{"compound": "AlB2N2P", "space_group": "Cm", "method": "PBE+D3(BJ)", "cell volume per atom [Å³ per atom]": 11}
{"compound": "GaAl2B3N6", "space_group": "Cm", "method": "PBE+D3(BJ)", "cell volume per atom [Å³ per atom]": 9}
{"compound": "ordered SnPbSe1.5Te0.5", "space_group": "Pmmm", "method": "DFT-PBE", "cell volume per atom [Å³ per atom]": 30}
{"compound": "CSi5N8", "space_group": "I-4", "system": "-1.5% uniaxial strain along [001]", "method": "DFT-PBEsol", "cell volume per atom [Å³ per atom]": 9}
{"compound": "CdCu2SiTe4", "space_group": "I-42m", "system": "under an applied pressure of 4 GPa", "method": "DFT-PBEsol", "cell volume per atom [Å³ per atom]": 26}
{"compound": "CdO6Sn5", "space_group": "Cm", "method": "MACE-MPA-0 (machine-learned potential)", "cell volume per atom [Å³ per atom]": 19}
{"compound": "purple gold (AuAl2)", "system": "+0.5% [111] uniaxial strain", "method": "EAM (force field)", "cell volume per atom [Å³ per atom]": 20, "experiment": "unstrained AuAl2 (Fm-3m): volume = 18.00 Å³/atom (diffraction)"}
{"compound": "B2 LaMg", "space_group": "Pm-3m", "method": "PET-OMAD-S (machine-learned potential)", "cell volume per atom [Å³ per atom]": 30, "experiment": "volume = 31.17 Å³/atom (diffraction)"}
{"compound": "ZrSiO4", "space_group": "P2", "method": "SevenNet-0 (machine-learned potential)", "cell volume per atom [Å³ per atom]": 18, "experiment": "ZrSiO4 (I41/amd): volume = 10.94 Å³/atom (diffraction)"}
{"compound": "AlAs4GaIn4Sb2", "space_group": "P3m1", "system": "-0.8% [1-100] uniaxial strain", "method": "PET-OMAD-S (machine-learned potential)", "cell volume per atom [Å³ per atom]": 28}
{"compound": "bcc sodium", "method": "PET-OMAD-S (machine-learned potential)", "cell volume per atom [Å³ per atom]": 36, "experiment": "volume = 39.49 Å³/atom (293 K, diffraction)"}
{"compound": "CoNiSi6W", "space_group": "P3m1", "system": "under an applied pressure of 2.5 GPa", "method": "DFT-PBE", "cell volume per atom [Å³ per atom]": 14}
{"compound": "CdS2Sn", "space_group": "P-6m2", "method": "rev-vdW-DF2", "cell volume per atom [Å³ per atom]": 30}
{"compound": "N4TaW3", "space_group": "Amm2", "system": "biaxial ε∥ = +1%, (001) plane", "method": "DFT-PBE", "cell volume per atom [Å³ per atom]": 11}
{"compound": "NiCuAl2", "space_group": "P4/mmm", "method": "DFT (LDA)", "cell volume per atom [Å³ per atom]": 12}
{"compound": "Mg3ZnO4", "space_group": "Cmmm", "method": "DFT-PBE", "cell volume per atom [Å³ per atom]": 10}
{"compound": "Bi2Cu2InPd2Sn", "space_group": "P3m1", "method": "DFT-r2SCAN", "cell volume per atom [Å³ per atom]": 21}
{"compound": "Mg6CuSn", "space_group": "Amm2", "system": "+1% biaxial strain in the (001) plane", "method": "DFT-PBE", "cell volume per atom [Å³ per atom]": 21}
{"compound": "Al2AsSb", "space_group": "Cm", "method": "PET-OMat-S (machine-learned potential)", "cell volume per atom [Å³ per atom]": 27}
{"compound": "LiO8", "space_group": "C2/m", "method": "PBE+D3(BJ)", "cell volume per atom [Å³ per atom]": 10}
{"compound": "ordered Ge0.625Si0.375", "space_group": "P3m1", "system": "biaxial ε∥ = +2.4%, (0001) plane", "method": "Tersoff (force field)", "cell volume per atom [Å³ per atom]": 22}
{"compound": "MgZnO2", "space_group": "P-4m2", "method": "DFT (LDA)", "cell volume per atom [Å³ per atom]": 12}
{"compound": "IrRu", "space_group": "P4/mmm", "system": "biaxial ε∥ = +2.25%, (001) plane", "method": "DFT-r2SCAN", "cell volume per atom [Å³ per atom]": 14}
{"compound": "rock-salt PbSe", "space_group": "Fm-3m", "system": "+1% biaxial strain in the (111) plane", "method": "DFT (LDA)", "cell volume per atom [Å³ per atom]": 28, "experiment": "unstrained PbSe (Fm-3m): volume = 28.67 Å³/atom (298 K, diffraction)"}